Simulation summary

Crystal & Space group & System & lab value & Method & Result \\
\hline
LiLaOI$_{2}$ & P4/nmm, no. 129 & temperature: 300 & - & Boltzmann equation in PET-MAD, on a structure that the potential relaxed and DFT didn't & mean lattice thermal conductivity at 300 K by the Boltzmann equation in a learned potential 2.10 W/(m K); lattice thermal conductivity in its best direction at 300 K by the Boltzmann equation in a learned potential 3.11 W/(m K); mean lattice thermal conductivity with one isotope of each element at 300 K by the Boltzmann equation in a learned potential 2.11 W/(m K); mean width of the phonons, as a share of their frequency, at 300 K by the Boltzmann equation in a learned potential 3.3 %; share of the lattice thermal conductivity that is tunnelling between modes at 300 K by the Boltzmann equation in a learned potential 4 %; share of the heat-carrying phonons' scattering that is by four-phonon collisions at 300 K by the Boltzmann equation in a learned potential 9 % \\
BaCdGeS$_{4}$ & I$\bar{4}$, no. 82 & - & BaCdGeS4 (orthorhombic, Fdd2): density 4.056 g/cm³ (calculated from lattice parameters) & r2SCAN & density 3.98 g/cm³; energy above competing phases 31 meV/atom; cohesive energy 3.86 eV/atom \\
YGa & Cmcm, no. 63 & - & - & PBE & density 5.46 g/cm³; energy above competing phases -49 meV/atom; cohesive energy 4.08 eV/atom; states at Fermi level 0.94 per eV per atom \\
Ba$_{2}$ZrSnO$_{6}$ & Fm$\bar{3}$m, no. 225 & - & BaZr0.5Sn0.5O3 (alloy, Pm-3m): band gap 4.2 eV (UV-vis diffuse reflectance at room temperature) & HSE06 & calculated band gap 5.8 eV \\